DFT results

With r2SCAN, we obtain for La$_2$CP$_3$ (#44) an E$_{form}$ of -0.78 eV/atom.
With PET-OMAD-S (machine-learned potential), we obtain for intermetallic In2AlBi3 (Cm) a lowest zone-centre optic mode frequency (negative when imaginary) of 17.33 1/cm.
With r2SCAN, we obtain for BaSrPt2Ga2Sn4 (Amm2) a lowest zone-centre optic mode frequency (negative when imaginary) of 58.92 1/cm.
With MACE-MPA-0 (machine-learned potential), we obtain for ZnCrF$_6$ (#148) (+1.2% uniaxial strain along [0001]) a lowest zone-centre optic mode frequency (negative when imaginary) of 96.59 1/cm.
Calculations on ZrVAg (P4/nmm) with r2SCAN yield a density of states N(E) averaged over approximately E$_F$ ± 0.2 eV of 0.845 states/eV per atom, a direction-averaged Drude plasma frequency of 4.001 eV, an intraband plasma energy for polarisation parallel to the basal plane of 4.337 eV, an unscreened plasma frequency along c of 3.225 eV, a bulk resistivity × MFP, directional mean of 12.39 10⁻¹⁶ Ω m² and an ab-plane ρ × λ of 10.54 10⁻¹⁶ Ω m².
Calculations on NbRuGe (#187) with LDA yield an average volume per atom of 14.8 A^3/atom.
Calculations on LiCo$_2$Si (#225) (on the lattice of LiRh2Si) with SCAN yield a density of states N(E) averaged over approximately E$_F$ ± 0.2 eV of 0.435 states/eV per atom, an average v$_F$ of 5.071 10⁵ m/s and a largest on-site spin moment of 0.000 μB.
With r2SCAN, we obtain for CsAgSiC (Ama2) (remark: doubtful) a hole conductivity effective mass (directional harmonic mean) of 2.918 m0.
Calculations on RuPtGeSi (#26) with MACE-MPA-0 (machine-learned potential) yield a lowest zone-centre optic mode frequency (negative when imaginary) of 72.06 1/cm.
Calculations on Bi$_4$P$_2$Se$_3$ (#164) with r2SCAN+D3(BJ) yield an electron effective mass of 0.13 m0.
With HSE06, we obtain for HgTe (P42/mnm) (+1% biaxial strain in the (001) plane) a strain energy of 1.214 meV/atom and an avg. in-plane stress (+ = tension) of 0.520 GPa.
With Tersoff (force field), we obtain for ordered Ge$_{0.75}$Si$_{0.25}$ (#156) (-2% biaxial strain in the (0001) plane) a strain energy of 10.94 meV/atom and an avg. in-plane stress (+ = tension) of -4.107 GPa.
With r2SCAN, we obtain for BaCaMo2N2 (P-4m2) an E$_{form}$ of -0.33 eV/atom.
With rev-vdW-DF2, we obtain for Hf$_3$ZrTi$_2$Au$_3$Cu$_3$ (#35) (+2.4% uniaxial strain along [001]) a density of states N(E) averaged over approximately E$_F$ ± 0.4 eV of 0.556 states/eV per atom.
With HISS, we obtain for silica (#122) an average volume per atom of 15.5 A^3/atom. In the lab, SiO2 (P3221) shows a volume of 12.58 Å³/atom (298 K, diffraction).
With HSE06+D3(BJ), we obtain for C2H2O4 (P21/c) (at 2 GPa) a lowest zone-centre optic mode frequency (negative when imaginary) of 78.74 1/cm.